formula & symmetry & system & method & result & expt. \\
\hline
AlCNSi (110) & Pmn2$_1$, orthorhombic & - & r2SCAN & surface energy 2.47 J/m2 & - \\
Mg$_2$Sb$_2$Sr & P$\bar{3}$m1, trigonal & - & r2SCAN+rVV10 & volume 30.0 Å³/atom & volume 29.96 Å³/atom (diffraction) \\
NdRhIn2 & Cmcm & (010) surface plane & PBEsol & surface energy 1.00 J/m2 & - \\
ordered ZnSe$_{0.5}$S$_{0.5}$ & R3m, rhombohedral & - & r2SCAN & bulk modulus 71 GPa & - \\